Simulation summary

ordered Sc0.5Ga0.5N (Cm) ([010] axis strained uniaxially by -2%) was studied in LAK, where its calculated energy band gap equals 2.83 eV.
InGaTe3 (Cmc21) ([100] axis strained uniaxially by +4.5%) was studied in rVV10, where its calculated energy band gap equals 0.00 eV.
Nb2O2IBr3 (P1) was studied in HSE06+D3(BJ), where its minimum optical phonon frequency ω_min at the Γ point (imaginary modes negative) equals 65.59 cm^-1.
Within r2SCAN, HfZr3Pt2 (P4mm) is found to have a ρ of 11.79 g/cc, a mean NN distance of 2.881 Å, a unit-cell edge length a of 3.355 Å, a unit-cell parameter c of 10.54 Å and an average of the 12 shortest interatomic distances from the Pt site of 3.043 Å.
Within r²SCAN+rVV10, SnSTe (C2/m) is found to have a N(E) within ~0.2 eV of EF of 0.161 states/eV per atom.
Within PET-MAD-S 1.6 (machine-learned potential), Cs2FeCdC6N6 (Fm-3m) (at 2 GPa) is found to have a V/N of 18.6 A^3/atom.
Within SevenNet-l3i5 (machine-learned potential), Sc2O2Se (P-3m1) is found to have a C44 of 54.41 GPa, a ν (Hill average) of 0.300, a longitudinal wave velocity of the polycrystalline aggregate of 6.162 km s⁻¹, an isotropic aggregate VS of 3.296 km s⁻¹ and a θD from the mean sound velocity of 446.4 K.
BaAs2Bi (C2/m) was studied in MACE-MPA-0 (machine-learned potential), where its shear modulus (VRH average) equals 10.85 GPa, its Hill-averaged Young's modulus equals 29.24 GPa, its ν (Hill average) equals 0.348, its longitudinal wave velocity of the polycrystalline aggregate equals 2.681 km s⁻¹, its isotropic aggregate VS equals 1.295 km s⁻¹ and its θD from the mean sound velocity equals 136.7 K.
Within SevenNet-l3i5 (machine-learned potential), Ca6MgCd3In2 (I4mm) is found to have a maximum phonon frequency at Γ (simulation cell) of 173.1 cm^-1.
TiAl7 (Fm-3m) was studied in r2SCAN, where its electron-phonon coupling strength λ equals 0.618 and its electronic MFP λe (T = 300 K) equals 5.711 nm.
ordered Ge0.6Si0.4 (Imm2) was studied in r2SCAN, where its unit-cell edge length a equals 3.943 Å, its lattice constant b equals 3.945 Å, its unit-cell parameter c equals 27.80 Å, its ρ equals 4.210 g/cc and its mean NN distance equals 2.401 Å.
ordered Ge0.25Si0.75 (P2/m) was studied in PBEsol, where its maximum phonon frequency at Γ (simulation cell) equals 494.5 cm^-1.
Within r²SCAN+D3(BJ), La4O2TeS3 (Cm) (remark: doubtful: it includes the strain energy of another functional's geometry) is found to have an E_f of -2.89 eV/atom.
NbRuIrMo (Pmmm) was studied in vdW-DF-C09, where its V/N equals 15.0 A^3/atom.
Within RPA@r²SCAN, YInSSe (R3m) (remark: doubtful: it includes the strain energy of another functional's geometry) is found to have an E_f of -1.59 eV/atom.
In the lab, unstrained Fe2CoGe (F-43m) shows a saturation moment per atom of 1.35 μB (polycrystal, 5 K, SQUID magnetometry at 5 T). Within PBEsol, Fe2CoGe (P4/mmm) ((100) plane strained biaxially by +1%) is found to have a magnetic moment of 1.27 Bohr magnetons per atom.
Within r2SCAN, ordered SrSe0.25Te0.75 (Cmmm) (in the unit cell of Ca4SeTe3) is found to have a calculated energy band gap of 1.71 eV.
Within DD-r²SCANH, Hf2ZrSSe5 (Cm) (+2% biaxial strain in the (001) plane) is found to have a calculated energy band gap of 1.59 eV.
Nb2BAs (P63/mmc) was studied in PET-OMAD-S (machine-learned potential), where its C44 equals 166.6 GPa, its ν (Hill average) equals 0.242, its longitudinal wave velocity of the polycrystalline aggregate equals 6.548 km s⁻¹, its isotropic aggregate VS equals 3.818 km s⁻¹ and its θD from the mean sound velocity equals 515.8 K.
Within MS-PBEl, TiNbAs (P4/nmm) (on the lattice of ScNbAs) is found to have a N(E) within ~0.2 eV of EF of 0.721 states/eV per atom.
Measurements on V3Si (Pm-3n) find a formation enthalpy of -37 kcal/mol (A15, 298 K). Within PBEsol, A15 V3Si (Pm-3n) is found to have an E_f of -0.52 eV/atom.
Within rVV10, In2TeS4 (C2/m) (remark: without LO-TO splitting) is found to have a highest Γ-point phonon frequency of 326 cm^-1.
Within PBEsol, Y6Zn3AlGa2 (Immm) (+3.6% [001] uniaxial strain, lateral dimensions fixed) is found to have a N(E) within ~0.4 eV of EF of 0.653 states/eV per atom, a strain energy Es of 11.27 meV atom⁻¹ and an axial stress under uniaxial loading (tensile positive) of 4.414 GPa.
BeCd2ZnS4 (R3m) (-2.4% uniaxial strain along [11-20]) was studied in PBEsol, where its static relative permittivity equals 9.6.